Calculations on BaVI4 (P2/m) with r²SCAN+D3(BJ) yield a volume of 41 Å^3/atom.
With DFT-LDA, we obtain for Sn₂GePb (I4̄2d, no. 122) ([001] axis strained uniaxially by -0.75%) a density of states N(E) averaged over approximately E_F ± 0.2 eV of 0.117 states/eV per atom.
Calculations on Fe3Ru5 (P2/m) with r2SCAN meta-GGA yield a density of states N(E) averaged over approximately E_F ± 0.4 eV of 1.072 states/eV per atom and a maximum spin magnetic moment on a single atom of 2.908 μ_B.
Calculations on rock-salt zinc oxide ([001] axis strained uniaxially by +1.5%) with PET-OMat-S (machine-learned potential) yield a volume of 10 Å^3/atom. Measurements on unstrained ZnO (P63mc) find a volume of 11.90 Å³/atom (293 K, diffraction).
With GGA-PBEsol, we obtain for Y₇Ni₂TeSe (Imm2, no. 44) ([001] axis strained uniaxially by +0.5%) a strain energy per atom of 0.147 meV per atom and an axial stress under uniaxial loading (tensile positive) of 0.340 GPa.
Calculations on Cd₅Mg₃Se₆Te₂ (R3m, no. 160) with HSE06 hybrid DFT yield a computed band gap of 1.1 eV.
With SevenNet-l3i5 (machine-learned potential), we obtain for Pd₅Cu (P4/mmm, no. 123) a volume of 15 Å^3/atom.
With rev-vdW-DF2, we obtain for AsS2 (P21) a smallest separation between any arsenic atom and another atom of 2.265 Å.
With PET-OMat-S (machine-learned potential), we obtain for MnFe2Pt2Ni5 (P4mm) (-2.4% uniaxial strain along [001]) a volume of 12 Å^3/atom.
With r2SCAN meta-GGA, we obtain for Ba3SiS (Imma) a formation energy from the elements of -1.1 eV atom⁻¹.
Calculations on vanadium dioxide(R) with DFT-LDA yield a total magnetic moment per atom of 0.3 μ_B/atom.
With MS0, we obtain for Ti5Mg2 (C2/m) (+1.5% uniaxial strain along [010]) a computed band gap of 0.0 eV.
With r2SCAN meta-GGA, we obtain for Ca₃Ni₈In (R3m, no. 160) an a-axis lattice constant of 4.976 Å, a unit cell dimension c of 24.51 Å, a ρ of 6.677 g cm⁻³, an average nearest-neighbor distance of 2.605 Å, a shortest bond length from Ni to its first coordination sphere of 2.444 Å and a longest Ni–X distance (X = first-shell neighbor) of 2.532 Å.
Calculations on YAgSn (P6₃mc, no. 186) with r2SCAN meta-GGA yield a density of states N(E) averaged over approximately E_F ± 0.2 eV of 0.141 states/eV per atom.
With r2SCAN meta-GGA, we obtain for La₃Ru₂Ge₃ (C2/m, no. 12) a Debye temperature from elastic constants of 248.8 K.
Calculations on Nb2Mo5 (C2/m) with MACE-MPA-0 (machine-learned potential) yield a volume of 16 Å^3/atom.
With MACE-MPA-0 (machine-learned potential), we obtain for CrIr₂ (C2/m, no. 12) a compression modulus of 296 GPa.
With WC, we obtain for NbAg₃ (P4/nmm, no. 129) a power reflection coefficient at 589 nm of 67.34 %, a real part of the complex refractive index at 589 nm of 2.082, an extinction coefficient at 589 nm of 4.001, a real part of the complex refractive index at 193 nm of 0.978 and an extinction coefficient at 193 nm of 1.657.
Calculations on manganese(II) oxide (Cm, no. 8) (at 8 gigapascals) with HSE06 hybrid DFT yield a computed band gap of 1.9 eV. Experiment gives MnO (manganosite, Fm-3m) at ambient pressure a band gap of 3.6 eV.
With r²SCAN+D3(BJ), we obtain for NbW₃S₃Se₅ (P3m1, no. 156) (ε_biax = +2% in the (0001) plane) a perpendicular strain ε_⊥ along the (0001) normal of -0.697 %.
With r2SCAN meta-GGA, we obtain for CoTiCl₆ (R3̄, no. 148) (remark: doubtful: two programs disagree under PBEsol) an extinction coefficient at 589 nm of 0.632.
Calculations on CrZr₂NbN₄ (I4̄m2, no. 119) with PET-OMat-S (machine-learned potential) yield a G_Hill of 104.3 GPa, an aggregate Young's modulus Y (VRH) of 276.4 GPa, a stiffness matrix element C11 of 490.0 GPa, a stiffness matrix element C12 of 147.5 GPa, a stiffness matrix element C13 of 145.7 GPa and a stiffness matrix element C33 of 516.8 GPa.
With BEEF-vdW, we obtain for Sc₂GaF₉ (P3̄m1, no. 164) ([0001] axis strained uniaxially by -3.6%) (remark: doubtful) an orientationally averaged effective hole mass (harmonic average) of 3.310 m_0.
Calculations on C15 Au₂Pb (ε_biax = -1% in the (001) plane) with EAM (force field) (remark: without LO-TO splitting) yield a highest-frequency Γ mode without LO–TO splitting of 130 cm⁻¹.